Benchmark for LaCuW2O8 (P-1)

Volume: calculated: DFT-r2SCAN 13.6 Å³/atom; DFT-HSE06 13.7 Å³/atom | lab: 13.50 Å³/atom (diffraction)